In experiments on Ti4Pb2O9F2 (C2/m), the band gap is 3.0 eV (powder, UV-visible diffuse reflectance).
Q: What does PBE0 give for Ti$_{4}$Pb$_{2}$O$_{9}$F$_{2}$ (C2/m)?
A: The calculated energy band gap is 4.5 eV.

Q: What does WC give for Cu$_{5}$Ta (P-62m) (+3% axial strain in the [0001] direction)?
A: The average DOS within approximately ±0.2 eV of the Fermi level is 0.381 states/eV per atom.

Experimentally, Pd3Np (Pm-3m) has a volume of 17.17 Å³/atom (diffraction).
Task: estimate the PBEsol result for cubic Pd$_{3}$Np.
Answer: average volume per atom 17 Å3/atom

Q: What does PET-MAD-S 1.6+D3(BJ) (machine-learned potential) give for CuLi$_{3}$Cl$_{4}$ (R3m)?
A: The G$_{VRH}$ is 9.68 GPa, the modulus of elasticity (Hill average) is 26.47 GPa, the elastic modulus C$_{11}$ is 51.05 GPa, the elastic modulus C$_{12}$ is 27.89 GPa, the elastic modulus C$_{13}$ is 22.41 GPa and the elastic modulus C$_{33}$ is 51.72 GPa.

Q: What does Stillinger-Weber (force field) give for 4H-ZnS (shear strain of +1.8% between the [0001] and [1-100] directions)?
A: The strain energy per atom is 0.413 meV atom⁻¹ and the shear stress is 0.378 GPa.

Task: estimate the rVV10 result for C$_{18}$H$_{14}$O$_{2}$Se$_{2}$ (P-1) (+3% equibiaxial strain in (001), other strain components zero) (remark: doubtful).
Answer: hole effective mass m$_{h}$* harmonically averaged over directions 1.394 m_0

Q: What does HSE06+D3 give for CS$_{2}$ (P4$_{2}$/mnm) (biaxial ε$_{∥}$ = +2.25%, (001) plane)?
A: The average volume per atom is 32 Å3/atom.

Q: What does HSE12s give for TiSi (Pm-3m)?
A: The average volume per atom is 15 Å3/atom.

Q: What does PBEsol+SOC give for MnRbS$_{2}$ (I-4m2) (remark: not the ground state)?
A: The average DOS within approximately ±0.2 eV of the Fermi level is 0.469 states/eV per atom, the highest spin magnetic moment among all atomic sites is 3.537 μB and the maximum absolute m$_{orb}$ over all atomic sites is 0.002 μB.

Task: estimate the r2SCAN result for SrPdBr6 (R-3) (remark: doubtful: two programs disagree under PBEsol).
Answer: hole effective mass m$_{h}$* harmonically averaged over directions 3.941 m_0, Poisson's ratio (Hill) 0.337 and polycrystalline longitudinal sound velocity 2.811 km/s

Task: estimate the r2SCAN result for GaAlAu$_{2}$O$_{4}$ (R-3m) (in the unit cell of Ag$_{2}$AlGaO$_{4}$).
Answer: elastic modulus C$_{33}$ 489.7 GPa, elastic modulus C$_{44}$ 31.04 GPa, Poisson's ratio (Hill) 0.339, polycrystalline longitudinal sound velocity 5.329 km/s, transverse elastic wave velocity in the polycrystal 2.631 km/s and Debye temperature derived from elastic moduli 389.7 K

Task: estimate the HSE06+BSE result for PbMg$_{2}$O$_{4}$ (C2/m).
Answer: median of the energy distribution of optical transitions 7.237 eV